DFT results

We ran PBEsol+U on tetragonal ZrTiS4 (P-4m2) and found that its calculated Eg^dir is 0.493 eV. When a nanosheet of nickel oxide (uniaxially strained in-plane by -1.6%, normal to a shortest lattice vector) is calculated with PBE, the total magnetic moment per atom is 0.58 Bohr magnetons per atom. When tetragonal HfZr2TiO8 (I-4) (-2% uniaxial deformation along [110]) is calculated with PBEsol, the volume per atom is 10.9 A^3/atom. We ran PBEsol on tetragonal Ta2Nb2CN3 (I4/mmm) (pressure: 10 GPa) and found that its electronic density of states near the Fermi level (within about 0.2 eV) is 0.422 states/eV per atom. When hexagonal W5MoN6 (P-6m2) is calculated with revPBE, the electronic density of states near the Fermi level (within about 0.4 eV) is 0.536 states/eV per atom. We ran PBE on InGaO3 (Cm) and found that its lattice constant a is 12.89 Å, its b-axis length is 3.276 Å, its c-axis length is 6.138 Å, its density ρ is 6.076 g cm⁻³, its avg. NN distance rNN is 1.966 Å and its ∠(a, c) of the conventional cell is 101.2 degrees. When CdHgS2 (P4/mmm) is calculated with PBEsol, the volume per atom is 20.1 A^3/atom. When monoclinic Ni4GeSi3 (Pm) is calculated with GFN1-xTB (tight binding) (remark: doubtful: it relaxed to a cell whose proportions differ from the given one's by over 8%; without LO-TO splitting), the highest-frequency Γ mode without LO–TO splitting is 297 1/cm. When monoclinic magnesium metagermanate (C2/m) (+3% (001) biaxial strain) is calculated with PBEsol, the E_strained − E_unstrained is 7.452 meV per atom and the average in-plane stress (tensile positive) is 3.393 GPa. When cubic Fe3PdN (Pm-3m) (+3% (001) biaxial strain) is calculated with TPSS, the total magnetic moment per atom is 1.66 Bohr magnetons per atom. When monoclinic GaAlO3 (Cm) (+2% (001) biaxial strain) is calculated with PBEsol, the volume per atom is 10.3 A^3/atom. When monoclinic Ge4HfSnO8 (P2/m) is calculated with PBE, the volume per atom is 15.3 A^3/atom. When hexagonal WPb2 (P6422) is calculated with r²SCAN, the volume per atom is 22.1 A^3/atom. We ran PBE+D3(BJ) on monoclinic LaVS4 (P2/m) (cell parameters taken from LaVSe4) and found that its total magnetic moment per atom is 0.33 Bohr magnetons per atom. We ran PBE on orthorhombic FeCoPdCu (Pmmm) (+1.5% (001) biaxial strain) and found that its total magnetic moment per atom is 1.24 Bohr magnetons per atom. We ran MACE-MPA-0 (machine-learned potential) on příbramite (CuSbSe2) (Pnma) (-1.5% biaxial strain in the (001) plane) and found that its E_strained − E_unstrained is 2.332 meV per atom and its average in-plane stress (tensile positive) is -1.020 GPa. When monoclinic HfZrTa2O8 (Pm) (-3% uniaxial deformation along [100]) is calculated with PBEsol, the volume per atom is 10.8 A^3/atom. When hexagonal gallium selenide (P63/mmc) is calculated with rev-vdW-DF2, the volume per atom is 21.6 A^3/atom. Experimentally, GaSe (P-6m2) has a volume of 24.14 Å³/atom (diffraction). When tetragonal In5P3Bi2 (I-4m2) (cell parameters taken from In5P3Sb2) is calculated with PBEsol, the G_Hill is 18.68 GPa, the Young's modulus (Voigt–Reuss–Hill average) is 50.79 GPa, the elastic stiffness coefficient c11 is 96.43 GPa, the elastic stiffness coefficient c12 is 34.96 GPa, the elastic stiffness coefficient c13 is 50.40 GPa and the elastic stiffness coefficient c33 is 77.96 GPa. When monoclinic EuGaO3 (C2/m) is calculated with r²SCAN, the calculated band gap is 0.42 eV. We ran r2SCAN+rVV10 on tetragonal MoNb (P4/mmm) and found that its formation energy per atom is 0.20 eV/atom. When trigonal Se (P3221) (+1.6% uniaxial strain along [11-20]) is calculated with PBE+D3(BJ), the volume per atom is 24.4 A^3/atom. In experiments on unstrained Se (P3121), the volume is 26.10 Å³/atom (diffraction). We ran RPBE on monoclinic PtPdF8 (C2) and found that its formation energy per atom is -1.31 eV/atom. We ran PBEsol on rhombohedral Li2TaNbO6 (R3) (+1.5% (10-10) biaxial strain) (remark: doubtful) and found that its me* is 2.12 m0. When ScH2 (Fm-3m) (on the lattice of TiH2) is calculated with PBEsol, the electronic density of states near the Fermi level (within about 0.2 eV) is 0.189 states/eV per atom and the average Fermi velocity is 6.537 10⁵ m/s. We ran rev-vdW-DF2 on hexagonal manganese ditelluride (P63/mmc) and found that its formation energy per atom is -0.10 eV/atom. Experiment gives MnTe2 (Pa-3) a formation enthalpy of -30 kcal/mol (298 K). We ran SevenNet-l3i5 (machine-learned potential) on orthorhombic BiTaN2Cl2 (Cmmm) and found that its bulk elastic modulus is 110 GPa. When tetragonal CsTi2CP (P4mm) is calculated with PBEsol, the density ρ is 3.793 g cm⁻³, the avg. NN distance rNN is 2.373 Å, the lattice constant a is 4.044 Å, the c-axis length is 7.273 Å and the mean distance between the Cs site and its first-shell neighbors is 3.159 Å. When zinc blende aluminum phosphide (F-43m) is calculated with PBE+D3(BJ), the calculated band gap is 1.64 eV. In experiments on AlP (F-43m), the band gap is 2.43 eV (zincblende, 300 K, indirect). When orthorhombic La2YTaO7 (Cmmm) (pressure: 10 GPa) is calculated with PBEsol, the maximum distance from Y to its first-shell neighbors is 2.496 Å and the relative change in volume ΔV/V0 is -6.203 %. We ran PBEsol on trigonal AuCu5Sn6 (P-3m1) and found that its electronic density of states near the Fermi level (within about 0.4 eV) is 0.322 states/eV per atom. When NiSi2 (Fm-3m) is calculated with PBE, the elastic stiffness coefficient c44 is 68.74 GPa.